Computed values

compound & space group & case & observed & theory & remark & result \\
\hline
intermetallic Fe$_{2}$Ni$_{3}$ & - & (001) surface slab, ~13 Å thick ({110} of the parent cubic lattice) & - & PBEsol & - & calculated VBM–CBM gap 0.00 eV \\
monoclinic ordered GaAs$_{0.4}$Sb$_{0.6}$ & Cm & Sn$_{\mathrm{Sb}}$ defect (site 2 of 3), substitution level 1/9 & - & PBEsol & - & calculated occupied-unoccupied gap 0.000 eV \\
rhombohedral GaBAs$_{2}$ & R3m & (11$\bar{2}$0) facet, 7.5 Å slab & - & HSE06@PBE & - & calculated VBM–CBM gap 1.28 eV \\
M-type YTaO$_{4}$ & - & - & formation enthalpy = -2067 kJ/mol (powder, 298 K, oxide melt solution calorimetry) & SevenNet-l3i5+D3(BJ) (machine-learned potential) & - & ΔE$_{f}$ -3.31 eV per atom \\
WMo3S4Te4 & Pm & - & - & PBE+D3(BJ) & doubtful: the average over energy may be far from the value at the Fermi level itself, and can even change the other way & N(E) within ~0.4 eV of E$_{F}$ 0.354 states/eV per atom \\
tetragonal ordered NiS$_{0.5}$Se$_{0.5}$ & P4mm & 2D sheet, 1 ML & - & rev-vdW-DF2 & doubtful & work function φ 4.69 eV \\
NbWMo2S8 & P1 & Bi substituting for S (site 6 of 8), 1 in 16 & - & vdW-DF-C09 & doubtful: it includes the strain energy of another functional's geometry & ΔE$_{sub}$ 2.52 eV \\
Mo2SSe3 & Cm & sheet, 1 layer & - & optB88-vdW & - & energy of cleavage 0.45 J/m^2 \\
CoNiB2 & Pmn21 & (100) surface, 7.4 Å film & - & LDA & - & density of states at the Fermi level 0.702 states/eV per atom \\
orthorhombic intermetallic TiTaAl$_{4}$ & Amm2 & Ge$_{\mathrm{Al}}$ defect (site 3 of 4), substitution level 1/24 & - & LDA & - & N(E) within ~0.4 eV of E$_{F}$ 0.464 states/eV per atom \\
NaSb & P21/c & (001) surface, 5.6 Å film & - & HSE06@PBE & - & CBM depth below vacuum 2.27 eV \\
rhombohedral intermetallic PtCoFe$_{6}$ & R$\bar{3}$m & Vac$_{\mathrm{Pt}}^{0}$ defect, 32 atoms per supercell & - & r²SCAN & - & N(E) within ~0.4 eV of E$_{F}$ 0.435 states/eV per atom; spin polarization around the Fermi energy -40.88 %; total spin moment per cell 74.46 μB; highest spin moment of any atom 3.032 μB \\